Simulation summary

Crystal  Space group  Case  measured  Method  Remark  Result
SnSi7  Pm  -1% biaxial strain in the (001) plane  -  DFT-PBE  -  elastic strain energy 2.013 meV per atom; average in-plane stress (tensile positive) -1.486 GPa
InGaS2  -  sheet, on the lattice of InGaSe2  -  DFT-PBEsol  doubtful  directional harmonic mean hole mass ⟨1/m_h*⟩⁻¹ 2.577 m₀
Pb3GeO4  Cm  -  -  rev-vdW-DF2  -  ρ_calc 8.748 g/cc; average nearest-neighbour interatomic distance 2.125 Å; unit cell dimension a 5.062 Å; lattice parameter b 4.921 Å; c-axis length 11.56 Å; cell angle beta (conventional cell) 91.23 °
Cd3In2GeO8  Cm  -1% uniaxial strain along [100]  -  DFT (LDA)  -  directional harmonic mean hole mass ⟨1/m_h*⟩⁻¹ 3.763 m₀; elastic strain energy 0.648 meV per atom; σ (uniaxial, tension positive) -1.471 GPa
demicheleite-(Br) (BiSBr)  -  -2% biaxial strain in the (010) plane  -  PBE+D3(BJ)  -  electron effective mass m* 0.38 m₀
WMoS3Se  P3m1  +3% biaxial strain in the (0001) plane  -  PBE+D3(BJ)  -  minimum optical phonon frequency ω_min at the Γ point (imaginary modes negative) 27.61 cm-1
FeSb2  I4/mcm  -1% uniaxial strain along [001]  unstrained FeSb2 (Pnnm): volume = 20.32 Å³/atom (diffraction)  MACE-MPA-0 (machine-learned potential)  -  average volume per atom 19.8 Å^3/atom
Ge2Si5C5  Cm  at 16 GPa  -  DFT (LDA)  -  average volume per atom 11.3 Å^3/atom
rhombohedral Sb  -  -1.2% biaxial strain in the (0001) plane  -  DFT (r2SCAN)  doubtful: the k-mesh, or the interpolation on it, may be too coarse  DOS within ~0.2 eV of E_F 0.083 states/eV per atom
Cd5S2SeTe2  R3m  -  -  Stillinger-Weber (force field)  -  bulk modulus K 49 GPa
Hf3Zr2Si4N  R3m  -  -  SevenNet-l3i5 (machine-learned potential)  doubtful: it relaxed to a cell whose proportions differ from the given one's by over 8%  average volume per atom 17.5 Å^3/atom
PbSi2Ge3  P3m1  -  -  DFT-PBE  -  unit cell dimension a 4.127 Å; c-axis length 10.34 Å; ρ_calc 5.241 g/cc; average nearest-neighbour interatomic distance 2.481 Å; distance from silicon to the closest atom in its first coordination shell 2.415 Å; maximum distance from Si to its first-shell neighbors 2.501 Å
L12 TaIr3  Pm-3m  +0.75% biaxial strain in the (001) plane  -  DFT-PBEsol  without LO-TO splitting  highest optical phonon frequency at Γ 176 cm-1
ZnPb3O4  P4mm  -0.5% uniaxial strain along [100]  -  PBE+D3(BJ)  -  c-axis length 9.105 Å; ρ_calc 8.487 g/cc; average nearest-neighbour interatomic distance 2.224 Å; distance from oxygen to the closest atom in its first coordination shell 2.033 Å; maximum distance from O to its first-shell neighbors 2.357 Å; average transverse strain 0.253 %
MoB2  P6_3/mmc  -  MoB2 (R-3m): bulk modulus = 299 GPa (powder, synchrotron XRD in a diamond anvil cell)  DFT-PBEsol  -  bulk modulus K 315 GPa
NaGe5  P-42_1m  -2% uniaxial strain along [110]  -  DFT (LDA)  -  DOS within ~0.4 eV of E_F 0.193 states/eV per atom; σ (uniaxial, tension positive) -2.795 GPa